Computed values

formula; space group; case; lab value; method; remark; result
wurtz-kesterite CZSiS; -; ε_[100] = +1%, uniaxial; unstrained Cu2ZnSiS4 (wurtz-stannite, Pmn21): smallest direct gap = 3.39 eV (single crystal, E perpendicular to c, extrapolated to 0 K, piezoreflectance); HSE06; -; "computed minimum vertical band gap 3.000 eV; strain-induced change in total energy 0.761 meV atom⁻¹; σ (uniaxial, tension positive) 1.338 GPa"
VRuGa; #107; -; -; PBEsol; without LO-TO splitting; maximum zone-center phonon frequency (no LO-TO splitting) 332 cm⁻¹
Y3BiO7; Cmcm; -; -; PBEsol; -; electron effective mass m* 0.60 m₀
SrSn2As2; #12; -; -; r²SCAN50; -; computed energy band gap 1.28 eV
YPdAl5; #123; -; -; vdW-DF-cx; -; density of states N(E) averaged over approximately EF ± 0.2 eV 0.312 states/eV per atom
ordered AlP0.2Sb0.8; #44; -; -; PET-MAD-S 1.6 (machine-learned potential); -; "wavenumber of the lowest-lying optical phonon at the Brillouin zone centre (negative if imaginary) 54.56 cm⁻¹; average lattice thermal conductivity at room temperature 23.52 W/m·K; isotopically pure lattice thermal conductivity κ_pure at room temperature, averaged over x, y and z 23.89 W/m·K"
L12 Pt3Ga; #221; -; Pt3Ga (P4/mbm): volume = 14.76 Å³/atom (diffraction); PET-MAD-S 1.6 (machine-learned potential); -; volume 14.9 Å^3/atom
Cu2ZnSnSe3Te; Cm; +2.4% biaxial strain in the (001) plane, other dimensions held; -; HSE06; doubtful; computed energy band gap 0.49 eV
Mo6RuAlC4; #187; -; -; PET-MAD-S 1.6 (machine-learned potential); -; ΔHf -0.02 eV/atom
Cs3K2AgSb2; #166; -; -; v2-sregTM; -; computed energy band gap 1.26 eV
TiMoP2; #164; -; -; r²SCAN; -; computed energy band gap 0.00 eV
La2PdCu; #123; -; -; optB88-vdW; -; ΔHf -0.48 eV/atom